Measurements on CuCrSe2 (R3m) at ambient pressure find a = 3.677, c = 19.38 Å (X-ray powder diffraction).
Task: estimate the r²SCAN result for CuCrSe₂ [R3m, rhombohedral] (at a pressure of 10 GPa).
Answer: unit-cell parameter a 3.580 angstrom, lattice parameter c 18.73 angstrom, density ρ 6.555 g/cc, mean nearest-neighbor separation 2.332 angstrom, minimum distance from Cr to its nearest neighbors 2.444 angstrom and longest Cr bond length in the first coordination shell 2.692 angstrom

Task: estimate the MS-B86bl result for CsLuSeTe [R3m].
Answer: calculated band gap 1.69 eV

Task: estimate the GGA-PBEsol result for Mg₃Al₂O₆ [R3m, rhombohedral] (constrained to the Mg₃Ga₂O₆ lattice).
Answer: softest optical mode frequency at q = 0 (negative if unstable) 85.15 cm^-1, average electronic part of the relative permittivity 3.260, mean long-wavelength refractive index 1.806 and birefringence (n_e − n_o) -0.033

Q: What does GGA-PBEsol give for In₅AlP₄Sb₂ [P3m1, trigonal]?
A: The G_H is 26.10 GPa, the Young's modulus E in the Hill approximation is 68.04 GPa, the C11 is 95.62 GPa, the C12 is 40.36 GPa, the C13 is 34.31 GPa and the C33 is 110.2 GPa.